Calculated properties

compound & space group & system & measured & functional & remark & result \\
\hline
HfSSe & P3m1, No. 156 & under +1.5% of biaxial strain in the (0001) plane & - & PBE+D3(BJ) & - & cell parameter a 3.715 angstrom; unit cell dimension c 5.888 angstrom \\
Co$_2$ZrSi$_2$ & I4/mmm, No. 139 & - & - & DFT-PBEsol & - & cell parameter a 3.705 angstrom; unit cell dimension c 9.581 angstrom; ρ 6.698 g/cm^3; average nearest-neighbour interatomic distance 2.350 angstrom; closest atom–atom distance 2.220 angstrom \\
m-ZrO$_2$ & - & - & a = 5.151, b = 5.212, c = 5.317 Å (high-resolution neutron powder diffraction, on the paper's own axes) & DFT-PBE & - & cell parameter a 5.192 angstrom; b lattice parameter 5.245 angstrom; unit cell dimension c 5.380 angstrom; conventional-cell β 99.66 ° \\
TaNbCo$_6$ & P4/mmm, No. 123 & Hf$_{Ta}$, 1 in 4 & - & DFT-PBEsol & - & cell parameter a 5.079 angstrom; unit cell dimension c 3.591 angstrom; mean dopant–neighbour distance over the 12 closest atoms 2.570 angstrom; relative change in volume per atom 0.526 % \\
GaAlNP & P3m1, No. 156 & Te$_{P}$ (next to 1 Al and 3 Ga), under -1% of biaxial strain in the (0001) plane (on the ordered crystal's own axes), 1 in 8 & - & DFT (LDA) & - & cell parameter a 3.420 angstrom; unit cell dimension c 11.62 angstrom; mean dopant–neighbour distance over the 4 closest atoms 2.556 angstrom; relative change in volume per atom 1.934 % \\
Nb$_3$N$_5$ & Cmcm, No. 63 & - & - & DFT-PBE & - & cell parameter a 3.887 angstrom; b lattice parameter 10.32 angstrom; unit cell dimension c 10.34 angstrom; ρ 5.584 g/cm^3; average nearest-neighbour interatomic distance 1.992 angstrom; closest atom–atom distance 1.940 angstrom \\
chalcopyrite-type ZnGeP$_2$ & - & - & a = 5.465 Å, density 4.17 g/cm³ (chalcopyrite) & DFT-PBE & - & cell parameter a 5.501 angstrom; unit cell dimension c 10.84 angstrom; ρ 4.049 g/cm^3; average nearest-neighbour interatomic distance 2.364 angstrom; closest atom–atom distance 2.358 angstrom \\
CuNi$_7$ & Fm$\bar{3}$m, No. 225 & - & - & DFT-PBEsol & - & cell parameter a 6.945 angstrom \\
SrBi3 & - & (111) film, about 12 Å thick & - & DFT-PBEsol & - & cell parameter a 7.052 angstrom; average nearest-neighbour interatomic distance 3.384 angstrom; thickness between the outermost atoms 8.596 angstrom \\
IrCu & P$\bar{6}$m2, No. 187 & - & - & DFT-PBEsol & - & cell parameter a 2.652 angstrom; unit cell dimension c 4.267 angstrom; ρ 16.34 g/cm^3; average nearest-neighbour interatomic distance 2.626 angstrom; closest atom–atom distance 2.626 angstrom \\
Al6SbP2As3 & P31m & - & - & DFT-PBEsol & - & cell parameter a 6.942 angstrom; unit cell dimension c 6.586 angstrom; ρ 3.445 g/cm^3; average nearest-neighbour interatomic distance 2.426 angstrom; closest atom–atom distance 2.372 angstrom \\
Pb3ZrTi2O9 & Pm & - & - & DFT-r2SCAN & - & cell parameter a 5.839 angstrom; b lattice parameter 3.981 angstrom; unit cell dimension c 8.983 angstrom; ρ 7.841 g/cm^3; average nearest-neighbour interatomic distance 2.026 angstrom; conventional-cell β 104.9 ° \\
MnFe$_5$ & P$\bar{3}$m1, No. 164 & Cr$_{Fe}$ (next to 6 Fe and 2 Mn), 3.33% Cr & - & DFT-PBEsol & doubtful & cell parameter a 3.957 angstrom; unit cell dimension c 4.838 angstrom; mean dopant–neighbour distance over the 8 closest atoms 2.422 angstrom; relative change in volume per atom 0.248 % \\
Al3AsSb2 & P3m1 & Sn substituting for Sb (site 3 of 4), 1 in 12 & - & DFT-PBEsol & - & cell parameter a 4.220 angstrom; unit cell dimension c 21.08 angstrom; mean dopant–neighbour distance over the 4 closest atoms 2.622 angstrom; relative change in volume per atom -0.086 % \\
In$_3$Ga$_2$P$_2$As$_3$ & R3m, No. 160 & - & - & DFT-r2SCAN & - & cell parameter a 4.137 angstrom; unit cell dimension c 50.78 angstrom; ρ 5.102 g/cm^3; average nearest-neighbour interatomic distance 2.491 angstrom; closest atom–atom distance 2.360 angstrom \\
WMoSe$_4$ & P$\bar{6}$m2, No. 187 & Bi$_{W}$, under +2.4% of biaxial strain in the (0001) plane, 1 in 4 & - & rev-vdW-DF2 & - & cell parameter a 3.358 angstrom; unit cell dimension c 12.98 angstrom; mean dopant–neighbour distance over the 6 closest atoms 2.767 angstrom; relative change in volume per atom 0.122 % \\